First-principles data

* FeGeOsRh (space group F-43m): HSE06 hybrid DFT softest optical mode frequency at q = 0 (negative if unstable) 179.2 cm⁻¹
* c-BN, biaxial ε∥ = +1.6%, (110) plane: DD-r2SCANH calculated lowest direct bandgap 10.92 eV; vs experiment: BN (hexagonal layered, P63/mmc): smallest direct gap = 6.36 eV (film, 300 K, photocurrent excitation spectroscopy)
* GeS4Sr2 (space group P21/m): HSE06 hybrid DFT calculated lowest direct bandgap 3.521 eV
* BeGeNa2Se4 (space group I-4): r2SCAN meta-GGA lattice parameter along the a axis 6.563 Å, length of lattice vector c 8.982 Å, volumetric mass density 3.807 g/cm3, average nearest-neighbour interatomic distance 2.421 Å, average distance between Se and its 2 nearest neighbours 2.303 Å